First-principles data

compound	space group	measured	theory	result
tetragonal ReSi2	-	-	r²SCAN	highest vibration at Γ, without the longitudinal shift 428 cm⁻¹; lowest optical vibration 245 cm⁻¹; root-mean-square frequency of the vibrations 266 cm⁻¹
A15 V3Si	-	-	r²SCAN	highest vibration at Γ, without the longitudinal shift 348 cm⁻¹; lowest optical vibration 138 cm⁻¹; root-mean-square frequency of the vibrations 231 cm⁻¹
RbClO4	I41/amd	-	r²SCAN	highest vibration at Γ, without the longitudinal shift 1149 cm⁻¹
CaPtGe3	I4mm	-	r²SCAN	highest vibration at Γ, without the longitudinal shift 245 cm⁻¹; lowest optical vibration 87 cm⁻¹; frequency of Ca in step with its own copies 125 cm⁻¹
LaPdIn4	Cmcm	-	r²SCAN	highest vibration at Γ, without the longitudinal shift 194 cm⁻¹; lowest optical vibration 44 cm⁻¹; frequency of La in step with its own copies 94 cm⁻¹
MoAl5	R-3c	-	r²SCAN	highest vibration at Γ, without the longitudinal shift 415 cm⁻¹; lowest optical vibration 157 cm⁻¹; root-mean-square frequency of the vibrations 271 cm⁻¹
NbPS	Immm	-	r²SCAN	highest vibration at Γ, without the longitudinal shift 424 cm⁻¹; lowest optical vibration 137 cm⁻¹; root-mean-square frequency of the vibrations 263 cm⁻¹
MoO2Cl2	Fmm2	-	r2SCAN+rVV10	highest vibration at Γ, without the longitudinal shift 859 cm⁻¹; strongest Raman line between 120 and 400 cm⁻¹ 373 cm⁻¹; scattering efficiency of the strongest Raman line between 120 and 400 cm⁻¹ 795.8 10⁻⁹ per cm and steradian; scattering efficiency of all the Raman lines between 120 and 400 cm⁻¹, longitudinal ones aside 2895.0 10⁻⁹ per cm and steradian; share of the strongest Raman line between 120 and 400 cm⁻¹ in the spectrum's area 16 %
K2BeSnSb2	R3m	-	r²SCAN	highest vibration at Γ, without the longitudinal shift 458 cm⁻¹; frequency of the strongest infrared line 458 cm⁻¹; share of the strongest infrared line in the strength of all 71 %; strength of the strongest infrared line 755 km/mol per formula unit; strength per volume of all the infrared lines 5.56 km/mol per Å³
Cs2SrH2F2	Pbam	-	r2SCAN+rVV10	highest vibration at Γ, without the longitudinal shift 970 cm⁻¹; share of the strongest infrared line in the strength of all 30 %; strength of the strongest infrared line 1892 km/mol per formula unit; strength per volume of all the infrared lines 37.35 km/mol per Å³
LuCoSi3	Cmmm	-	r²SCAN	highest vibration at Γ, without the longitudinal shift 463 cm⁻¹; lowest optical vibration 79 cm⁻¹; frequency of Lu in step with its own copies 106 cm⁻¹
TiV2B4C	R-3m	-	r²SCAN	highest vibration at Γ, without the longitudinal shift 929 cm⁻¹; lowest optical vibration 205 cm⁻¹; root-mean-square frequency of the vibrations 535 cm⁻¹
LiBeI3	C2/m	-	r2SCAN+rVV10	highest vibration at Γ, without the longitudinal shift 458 cm⁻¹
Ti4CN3	R-3m	-	r²SCAN	highest vibration at Γ, without the longitudinal shift 684 cm⁻¹; lowest optical vibration 165 cm⁻¹; root-mean-square frequency of the vibrations 421 cm⁻¹
BiOCl	Pnma	-	r2SCAN+rVV10	highest vibration at Γ, without the longitudinal shift 502 cm⁻¹; frequency of the strongest Raman line 150 cm⁻¹; scattering efficiency of the strongest Raman line above 50 cm⁻¹ 930.5 10⁻⁹ per cm and steradian; scattering efficiency of all the Raman lines above 50 cm⁻¹, longitudinal ones aside 2885.2 10⁻⁹ per cm and steradian; share of the strongest Raman line in the area of all above 50 cm⁻¹, longitudinal ones aside 32 %
PbBrCl	Pnma	-	r2SCAN+rVV10	highest vibration at Γ, without the longitudinal shift 199 cm⁻¹; strongest Raman line between 120 and 400 cm⁻¹ 154 cm⁻¹; scattering efficiency of the strongest Raman line between 120 and 400 cm⁻¹ 383.3 10⁻⁹ per cm and steradian; scattering efficiency of all the Raman lines between 120 and 400 cm⁻¹, longitudinal ones aside 573.0 10⁻⁹ per cm and steradian; share of the strongest Raman line between 120 and 400 cm⁻¹ in the spectrum's area 24 %
CsC8	P6/mmm	-	r²SCAN	highest vibration at Γ, without the longitudinal shift 1457 cm⁻¹; lowest optical vibration 47 cm⁻¹; root-mean-square frequency of the vibrations 937 cm⁻¹
ZnSnF6	R-3	-	r²SCAN	highest vibration at Γ, without the longitudinal shift 617 cm⁻¹; strongest Raman line between 120 and 400 cm⁻¹ 212 cm⁻¹; scattering efficiency of the strongest Raman line between 120 and 400 cm⁻¹ 26.5 10⁻⁹ per cm and steradian; scattering efficiency of all the Raman lines between 120 and 400 cm⁻¹, longitudinal ones aside 44.1 10⁻⁹ per cm and steradian; share of the strongest Raman line between 120 and 400 cm⁻¹ in the spectrum's area 23 %
LaAu2Si2	I4/mmm	-	r²SCAN	highest vibration at Γ, without the longitudinal shift 285 cm⁻¹; lowest optical vibration 32 cm⁻¹; frequency of La in step with its own copies 88 cm⁻¹
CaGdFeH6	F-43m	-	r²SCAN	highest vibration at Γ, without the longitudinal shift 1515 cm⁻¹; lowest optical vibration 158 cm⁻¹; frequency of H in step with its own copies 1071 cm⁻¹
Cs2(N3)Cl	I4/mmm	-	r²SCAN	highest vibration at Γ, without the longitudinal shift 2111 cm⁻¹; strongest Raman line between 120 and 400 cm⁻¹ 153 cm⁻¹; scattering efficiency of the strongest Raman line between 120 and 400 cm⁻¹ 557.4 10⁻⁹ per cm and steradian; scattering efficiency of all the Raman lines between 120 and 400 cm⁻¹, longitudinal ones aside 557.4 10⁻⁹ per cm and steradian; share of the strongest Raman line between 120 and 400 cm⁻¹ in the spectrum's area 68 %
YB6	Pm-3m	-	r²SCAN	highest vibration at Γ, without the longitudinal shift 1347 cm⁻¹; lowest optical vibration 117 cm⁻¹; root-mean-square frequency of the vibrations 705 cm⁻¹
K2BaCr2O8	R-3m	-	r²SCAN	highest vibration at Γ, without the longitudinal shift 945 cm⁻¹; frequency of the strongest infrared line 915 cm⁻¹; share of the strongest infrared line in the strength of all 61 %; strength of the strongest infrared line 3273 km/mol per formula unit; strength per volume of all the infrared lines 26.73 km/mol per Å³
HgIBr	Cmc21	HgIBr (alloy, Cmc21): highest zone-centre phonon = 226 cm⁻¹ (Raman spectroscopy)	r2SCAN+rVV10	highest vibration at Γ, without the longitudinal shift 220 cm⁻¹; strongest Raman line between 120 and 400 cm⁻¹ 151 cm⁻¹; scattering efficiency of the strongest Raman line between 120 and 400 cm⁻¹ 3291.5 10⁻⁹ per cm and steradian; scattering efficiency of all the Raman lines between 120 and 400 cm⁻¹, longitudinal ones aside 3663.0 10⁻⁹ per cm and steradian; share of the strongest Raman line between 120 and 400 cm⁻¹ in the spectrum's area 81 %